{"compound": "scandium niobate", "space_group": "Pnc2, No. 30", "method": "HSE06 hybrid DFT", "average volume per atom [A^3/atom]": 11.6}
{"compound": "alpha-tin(II) sulfide", "space_group": "Pnma, No. 62", "system": "+1% uniaxial strain along [001]", "measured": "unstrained SnS (Pnma): volume 24.54 Å³/atom (diffraction)", "method": "r2SCAN meta-GGA", "average volume per atom [A^3/atom]": 25.7}